Within rMS-RPBEl, SnTe2 (tin ditelluride) [P63mc] (-3% uniaxial strain parallel to [0001]) (remark: doubtful) is found to have a density of states within about 0.2 eV of the Fermi level of 0.429 states/eV per atom.
Within LDA, the Zr-Mo compound ZrMo3 [Immm] is found to have a density of states within about 0.2 eV of the Fermi level of 0.631 states/eV per atom and a mean Fermi velocity of 5.859 10⁵ m/s.
the Ti-W-Ga compound Ti2WGa2 [P4/mbm] was studied in r2SCAN, where its density of states within about 0.2 eV of the Fermi level equals 0.562 states/eV per atom.
NbMo6Cr [Cmmm] was studied in r2SCAN, where its density of states within about 0.2 eV of the Fermi level equals 0.581 states/eV per atom, its shear modulus (Hill average) equals 115.5 GPa, its Young's modulus (Hill average) equals 301.2 GPa, its Poisson's ratio (Hill average) equals 0.304, its longitudinal speed of sound in a polycrystal equals 6.502 km/s and its transverse speed of sound in a polycrystal equals 3.451 km/s.
the Ti-Co compound TiCo [Pnma] was studied in r2SCAN, where its density of states within about 0.2 eV of the Fermi level equals 0.854 states/eV per atom, its shear modulus (Hill average) equals 46.29 GPa, its Young's modulus (Hill average) equals 127.4 GPa, its Poisson's ratio (Hill average) equals 0.376, its longitudinal speed of sound in a polycrystal equals 5.844 km/s and its transverse speed of sound in a polycrystal equals 2.603 km/s. Measurements on TiCo (Pm-3m) find a shear modulus of 54 GPa and a Young's modulus of 143 GPa.
the Sc-In compound Sc5In3 [Cmmm] was studied in LDA, where its density of states within about 0.2 eV of the Fermi level equals 1.350 states/eV per atom.
the Mo-Cu compound Mo4Cu3 [Fmmm] (+2.4% uniaxial strain parallel to [001]) was studied in HSE06, where its density of states within about 0.2 eV of the Fermi level equals 0.582 states/eV per atom.
cesium sodium vanadium iodide (Cs2NaVI6) [P-3m1] was studied in MN15-L, where its density of states within about 0.2 eV of the Fermi level equals 0.662 states/eV per atom, its spin polarisation near the Fermi level equals 99.98 % and its largest spin moment on one atom equals 2.273 μB.